DFT results

crystal  symmetry  system  theory  remark  result  lab value
HfNbSn2O8  P-4m2  -  DFT-PBE  -  crystallographic density Dx 7.573 g/cm³; avg. NN distance rNN 2.047 Å; lattice parameter along the a axis 3.591 Å; cell length c 10.83 Å; average nearest-neighbor distance at the 4-coordinate Sn site 2.079 Å  -
L10-ordered GaMn  -  -  DFT-PBEsol  -  crystallographic density Dx 8.002 g/cm³; avg. NN distance rNN 2.611 Å; lattice parameter along the a axis 2.688 Å; cell length c 3.581 Å; average nearest-neighbor distance at the 12-coordinate Mn site 2.637 Å  -
LiKF2  P4/mmm  -  DFT-PBE  -  crystallographic density Dx 2.222 g/cm³; avg. NN distance rNN 2.495 Å; lattice parameter along the a axis 3.547 Å; cell length c 4.991 Å; average nearest-neighbor distance at the 6-coordinate K site 2.504 Å  -
cubic AuIrMo₆  Pm3̄, cubic  +3% biaxial strain in the (110) plane  DFT-PBE  -  crystallographic density Dx 12.31 g/cm³; avg. NN distance rNN 2.547 Å; distance from gold to the furthest atom in its first coordination sphere 2.885 Å; ε⊥ (normal to the (110) plane) -3.179 %  -
rhombohedral C₃N₈Si₃  R3, rhombohedral  -  DFT-PBE  -  crystallographic density Dx 3.043 g/cm³; avg. NN distance rNN 1.449 Å; lattice parameter along the a axis 8.499 Å; cell length c 6.081 Å; average nearest-neighbor distance at the 4-coordinate C site 1.642 Å  -
orthorhombic AlN₄P₃  Imm2, orthorhombic  -  PBE+D3(BJ)  -  crystallographic density Dx 3.635 g/cm³; avg. NN distance rNN 1.735 Å; lattice parameter along the a axis 3.615 Å; lattice constant b 10.55 Å; cell length c 4.212 Å; average nearest-neighbor distance at the 3-coordinate P site 1.832 Å  -
rhombohedral CoPtSi₄  R3̄m, rhombohedral  -  DFT-PBEsol  -  crystallographic density Dx 7.167 g/cm³; avg. NN distance rNN 2.323 Å; lattice parameter along the a axis 3.883 Å; cell length c 39.01 Å; average nearest-neighbor distance at the 8-coordinate Pt site 2.473 Å  -
HfTa3Se8  I-42m  -  DFT-PBEsol  -  crystallographic density Dx 8.734 g/cm³; avg. NN distance rNN 2.592 Å; lattice parameter along the a axis 6.319 Å; cell length c 12.89 Å; avg. 1NN shell distance (Ta site) 2.648 Å  -
orthorhombic As₂GeNaRb  Ima2, orthorhombic  -  DFT-PBE  -  crystallographic density Dx 3.325 g/cm³; avg. NN distance rNN 2.782 Å; lattice parameter along the a axis 6.633 Å; lattice constant b 6.637 Å; cell length c 15.02 Å; average nearest-neighbor distance at the 8-coordinate Rb site 3.641 Å  -
hexagonal Ir₅La  P6/mmm, hexagonal  -  DFT-r2SCAN  -  crystallographic density Dx 17.11 g/cm³; avg. NN distance rNN 2.723 Å; lattice parameter along the a axis 5.351 Å; cell length c 4.305 Å; average nearest-neighbor distance at the 18-coordinate La site 3.319 Å  a = 5.399, c = 4.203 Å (diffraction)
monoclinic MoSe₄V  P2₁/m, monoclinic  -  PBE+D3(BJ)  -  crystallographic density Dx 6.477 g/cm³; avg. NN distance rNN 2.503 Å; lattice parameter along the a axis 5.829 Å; lattice constant b 3.272 Å; cell length c 12.56 Å; conventional unit-cell parameter β 97.87 deg  -
cubic Ni₄TbY  F4̄3m, cubic  -2% biaxial strain in the (001) plane  DFT-PBEsol  -  crystallographic density Dx 9.308 g/cm³; avg. NN distance rNN 2.583 Å; minimum first-shell distance around Tb 2.875 Å; distance from terbium to the furthest atom in its first coordination sphere 3.036 Å; ε⊥ (normal to the (001) plane) 2.323 %  -
monoclinic AlAs₂B₃P₂  Cm, monoclinic  -  DFT-PBEsol  -  crystallographic density Dx 3.862 g/cm³; avg. NN distance rNN 2.054 Å; lattice parameter along the a axis 11.42 Å; lattice constant b 3.402 Å; cell length c 6.086 Å; conventional unit-cell parameter β 99.49 deg  -
orthorhombic Si₂TiV  Pmmm, orthorhombic  -  DFT (LDA)  -  crystallographic density Dx 4.923 g/cm³; avg. NN distance rNN 2.519 Å; lattice parameter along the a axis 3.379 Å; lattice constant b 3.738 Å; cell length c 4.138 Å; average nearest-neighbor distance at the 12-coordinate V site 2.660 Å  -
rhombohedral CrFeLaO₄  R3m, rhombohedral  -  DFT-PBE  -  crystallographic density Dx 5.298 g/cm³; avg. NN distance rNN 2.027 Å; lattice parameter along the a axis 3.693 Å; cell length c 24.73 Å; average nearest-neighbor distance at the 6-coordinate La site 2.398 Å  -
rhombohedral HLiO₆P₂  R32, rhombohedral  -  PBE+D3(BJ)  -  crystallographic density Dx 4.068 g/cm³; avg. NN distance rNN 1.644 Å; lattice parameter along the a axis 4.451 Å; cell length c 11.84 Å; average nearest-neighbor distance at the 3-coordinate P site 1.675 Å  -
monoclinic Se₆Te₂VW₃  Pm, monoclinic  -  PBE+D3(BJ)  -  crystallographic density Dx 8.857 g/cm³; avg. NN distance rNN 2.547 Å; lattice parameter along the a axis 5.780 Å; lattice constant b 3.339 Å; cell length c 12.94 Å; conventional unit-cell parameter β 91.06 deg  -
cubic BaTiO3  Pm-3m  -2.4% uniaxial strain along [110]  DFT-PBE  -  crystallographic density Dx 6.006 g/cm³; avg. NN distance rNN 2.158 Å; minimum first-shell distance around O 1.993 Å; distance from oxygen to the furthest atom in its first coordination sphere 2.030 Å; average transverse strain 0.578 %  unstrained BaTiO3 (cubic, Pm-3m): density = 6.014 g/cm³ (X-ray density, powder XRD Rietveld)
CoNiSi  F-43m  -  DFT-PBEsol  -  crystallographic density Dx 6.510 g/cm³; avg. NN distance rNN 2.294 Å; lattice parameter along the a axis 5.297 Å; average nearest-neighbor distance at the 4-coordinate Co site 2.294 Å  -
trigonal cesium hexafluorotitanate(IV)  P3̄m1, trigonal  -  DFT-PBE  -  crystallographic density Dx 3.974 g/cm³; avg. NN distance rNN 2.184 Å; lattice parameter along the a axis 6.304 Å; cell length c 5.192 Å; average nearest-neighbor distance at the 12-coordinate Cs site 3.261 Å  density = 4.1 g/cm³, a = 6.213, c = 5.004 Å (295 K, X-ray diffraction)
tetragonal MoO₅W  I4mm, tetragonal  -  DFT-PBE  -  crystallographic density Dx 4.739 g/cm³; avg. NN distance rNN 1.882 Å; lattice parameter along the a axis 5.263 Å; cell length c 9.103 Å; average nearest-neighbor distance at the 5-coordinate Mo site 1.904 Å  -
hexagonal PSbScTa  P6̄m2, hexagonal  P-6m2 order with 35% unlike pairs  DFT-PBEsol  -  crystallographic density Dx 8.163 g/cm³; avg. NN distance rNN 2.587 Å; lattice parameter along the a axis 3.673 Å; cell length c 26.37 Å  -
rhombohedral tristrontium tungstate  R3̄, rhombohedral  -  DFT-r2SCAN  -  crystallographic density Dx 5.592 g/cm³; avg. NN distance rNN 2.100 Å; lattice parameter along the a axis 9.851 Å; cell length c 11.51 Å; average nearest-neighbor distance at the 6-coordinate Sr site 2.509 Å  -
PbVGe2  P3m1  -  DFT-PBE  doubtful  crystallographic density Dx 7.068 g/cm³; avg. NN distance rNN 2.666 Å; lattice parameter along the a axis 4.314 Å; cell length c 17.64 Å; average nearest-neighbor distance at the 4-coordinate V site 2.617 Å  -